Simulation summary

TlGaSSe (space group #123); PET-OMat-S (machine-learned potential); GH 13.07 GPa; Young's modulus (Voigt–Reuss–Hill average) 36.10 GPa; elastic stiffness c11 108.8 GPa; elastic stiffness c12 50.48 GPa; elastic stiffness c13 33.34 GPa; elastic stiffness c33 50.06 GPa
lead aluminum zirconium oxide PbAl2ZrO6 (space group #121), pressure: 5 GPa; DFT-PBEsol; volume 10.1 Å3/atom
WVSe2Te2 (space group #187), (0001)-layered antiferromagnetic order; rev-vdW-DF2; largest atomic spin magnetic moment 0.748 Bohr magnetons; energy difference E − EFM (reference initialized as FM) -0.19 meV per V atom
AgGaSSe (space group #24); DFT-PBE; theoretical electronic band gap 0.63 eV; vs observed: AgGaSSe (alloy, I-42d): band gap = 2.33 eV (nanostructure, UV-vis absorption edge extrapolation)